First-principles data

Formula	Symmetry	System	Functional	Volume [A^3/atom]	experiment
HfMn	P-6m2	-	GGA-PBE	17.9	-
PdNi	Pm-3m	-	GGA-PBE	13.3	-
MnOsPtGa	R3m	+3% uniaxial strain along [0001]	GGA-PBE	14.5	-
LaAgSTe	P21/c	+1.6% biaxial strain in the (010) plane	MACE-MPA-0 (machine-learned potential)	26.2	-
SnBi2Te4	Cmme	-	GFN1-xTB (tight binding)	30.4	-
Sc5Al2N7	R-3m	+1% uniaxial strain along [0001]	GGA-PBE	10.7	-
HfZr3O8	P-4m2	-	rev-vdW-DF2	11.2	-
ZrSnGeSi3N8	R3m	+1.2% uniaxial strain along [0001]	PET-OMAD-S (machine-learned potential)	10.3	-
LaGdCuO4	I4mm	-0.75% biaxial strain in the (001) plane	GGA-PBE	13.7	-
V2Nb3Ta2C7	R3m	-1% uniaxial strain along [0001]	r²SCAN	10.5	-
W4GaTe8	F-43m	-	GGA-PBE	25.4	-
InAgHf2O6	I-42m	-	SevenNet-0 (machine-learned potential)	13.0	-
rocksalt AlN	-	-	r²SCAN	8.2	AlN (P63mc): volume 10.43 Å³/atom (diffraction)
ordered W0.75Mo0.25O3	Cmmm	-	DFT-LDA	13.6	-
Y3Pd4	R-3	+4.5% uniaxial strain along [0001]	r²SCAN	20.9	-
ordered MnS0.5Te0.5	Pm	-	GGA-PBE	25.3	-